Calculated properties

According to MACE-MPA-0 (machine-learned potential), tetragonal rutile VO2 (remark: doubtful: it relaxed to a cell whose proportions differ from the given one's by over 8%) has a bulk elastic modulus of 210 GPa. Measurements on VO2 (monoclinic M1, P21/c) find a bulk modulus of 194 GPa (single crystal, 300 K, single-crystal XRD equation of state).

At the PBE level, rhombohedral InAlS3 (space group R32) shows a bulk elastic modulus of 83 GPa.

At the PBE level, fcc Au shows a bulk elastic modulus of 142 GPa. In the lab, it shows a bulk modulus of 173.2 GPa (300 K).

According to PET-OMAD-S (machine-learned potential), monoclinic Li2ScTaS4 (space group P2/m) has a bulk elastic modulus of 66 GPa.